beta-magnesium dichloride, +0.5% equibiaxial strain in (0001) by rVV10 => atomic volume 22.5 Å^3/atom [expt.: unstrained MgCl2 (P-3m1): volume 22.68 Å³/atom (diffraction)]
lead-tin yellow type I (Pb2SnO4) [P42/mbc, no. 135], -2.4% equibiaxial strain in (100) by GGA-PBE => calculated lowest direct band-gap energy E_dir 2.217 eV
orthorhombic ordered Hf0.375Ti0.625Si [Pmm2, no. 25], at 5 GPa by SevenNet-0 (machine-learned potential) (remark: doubtful: it relaxed to a cell whose proportions differ from the given one's by over 8%) => atomic volume 15.1 Å^3/atom
orthorhombic Al9Ta2Ti [Fmmm, no. 69] by GGA-PBEsol => a-axis lattice constant 5.406 angstrom, unit-cell edge length b 8.532 angstrom, lattice parameter c 16.21 angstrom, calculated density 5.796 g/cm^3, mean nearest-neighbor separation 2.693 angstrom, shortest Ti–X distance (X in the first shell) 2.674 angstrom
rock-salt indium(III) nitride [Fm-3m, no. 225] by r²SCAN => isotropic shear modulus μ (Hill approximation) 109.8 GPa, Young's modulus (Voigt–Reuss–Hill average) 275.7 GPa, C11 297.0 GPa, C12 133.6 GPa, C44 133.8 GPa
GaAl5PSb4As [Pm], +1.5% biaxial strain in the (100) plane, other dimensions held by GGA-PBE => calculated lowest direct band-gap energy E_dir 0.366 eV
BiInSe4Sn, free-standing 2D crystal by GGA-PBE (remark: doubtful) => ionisation energy 5.70 eV
cubic O6Ru2SrZr [Fm-3m, no. 225] by SevenNet-0 (machine-learned potential) => K0 202 GPa
CdCl2-type nickel diiodide by r2SCAN+rVV10 => max. atomic spin moment ms 1.352 μB [expt.: ordered moment 1.6 μB (for Ni, 4.2 K, neutron diffraction)]
tetragonal ordered Hf0.5Ti0.5O2 [P-4m2, no. 115] by HSE => calculated bandgap 3.94 eV [expt.: Hf0.5Ti0.5O2 (orthorhombic, Pbcn): optical gap 3.42 eV (film, annealed, indirect allowed transition, XPS Hf:Ti 0.38:0.62, optical absorption)]
orthorhombic Ag5Al5Gd2 [Pmmm, no. 47] by PBE+U => atomic volume 19.4 Å^3/atom
cubic indium zinc sulfide [Fd-3m, no. 227] by MACE-MPA-0 (machine-learned potential) => atomic volume 22.0 Å^3/atom [expt.: volume 21.21 Å³/atom (diffraction)]
trigonal AlCTaTi [P-3m1, no. 164], ordering with P-3m1 symmetry, 0% of pairs unlike by MACE-MPA-0 (machine-learned potential) => atomic volume 14.1 Å^3/atom
hexagonal N3NbTa2 [P-6, no. 174] by SevenNet-0 (machine-learned potential) => K0 292 GPa
tungsten disulphide, free-standing 2D crystal, biaxially strained in plane by +0.5% by GGA-PBEsol => direction-averaged hole mass mh (harmonic mean) 0.400 m_0, ΔE vs. the undeformed cell 0.739 meV/atom, average in-plane stress (tensile positive) 0.920 N/m
cubic perovskite BaMoO3 [Pm-3m], -1% biaxial strain in the (110) plane by AM05 (remark: doubtful: the k-mesh, or the interpolation on it, may be too coarse) => electronic density of states near the Fermi level (within about 0.2 eV) 0.363 states/eV per atom
tetragonal ordered Sr0.5Ca0.5F2 [P4/mmm, no. 123] by GGA-PBEsol => formation enthalpy -3.92 eV/atom
trigonal BrNbSb [P3m1, no. 156] by PBE+D3(BJ) => atomic volume 23.0 Å^3/atom
Sn2SSe [Pmn21] by r2SCAN+rVV10 => calculated density 5.584 g/cm^3, mean nearest-neighbor separation 2.688 angstrom, a-axis lattice constant 4.038 angstrom, unit-cell edge length b 11.34 angstrom, lattice parameter c 4.525 angstrom, average distance from the Sn site to its 3 nearest neighbors 2.703 angstrom
orthorhombic lithium indate [Cmmm, no. 65] by GGA-PBE => K0 69 GPa
monoclinic Al3AsP2 [Cc, no. 9] by PET-OMat-S (machine-learned potential) => K0 77 GPa
monoclinic Ba2O5Sb2 [P21/c, no. 14], -1% equibiaxial strain in (001) by PBEsol+D3(BJ) (remark: doubtful) => direction-averaged hole mass mh (harmonic mean) 1.171 m_0
rhombohedral ordered Ga0.75In0.25N [R-3m, no. 166], at 20 GPa by r²SCAN => calculated lowest direct band-gap energy E_dir 1.659 eV [expt.: Ga0.75In0.25N (alloy, wurtzite, P63mc): band gap 2.71 eV (film, spectroscopic ellipsometry)]
cubic BiCaLi [F-43m, no. 216] by r²SCAN (remark: without LO-TO splitting) => maximum zone-center phonon frequency (no LO-TO splitting) 232 1/cm
TaTiN2 [P4/mmm], +2.4% biaxial strain in the (001) plane by r²SCAN => atomic volume 10.6 Å^3/atom
rhombohedral Al2BGa2P5 [R3m, no. 160] by GFN1-xTB (tight binding) => minimum optical phonon frequency ω_min at the Γ point (imaginary modes negative) 59.85 1/cm
Lu2CdS4 [Fd-3m] by optB88-vdW => atomic volume 24.6 Å^3/atom [expt.: volume 23.41 Å³/atom (diffraction)]
ordered SiAs0.5P0.5, free-standing 2D crystal, biaxially strained in plane by +2% by GGA-PBE (remark: doubtful) => ionisation energy 5.62 eV
tetragonal ordered InSb0.5As0.5 [P-4m2, no. 115] by MACE-MPA-0 (machine-learned potential) => atomic volume 32.9 Å^3/atom
trigonal MoNbS8Ti2 [P3m1, no. 156] by GGA-PBE (remark: doubtful: it includes the strain energy of another functional's geometry) => formation enthalpy -1.07 eV/atom
trigonal ordered In1.5Ga1.5N2As [P3m1, no. 156], +1% equibiaxial strain in (10-10) by PET-OMAD-S (machine-learned potential) => atomic volume 17.1 Å^3/atom
tetragonal CoNiSi4 [P4/mmm, no. 123] by revPBE => electronic density of states near the Fermi level (within about 0.2 eV) 0.202 states/eV per atom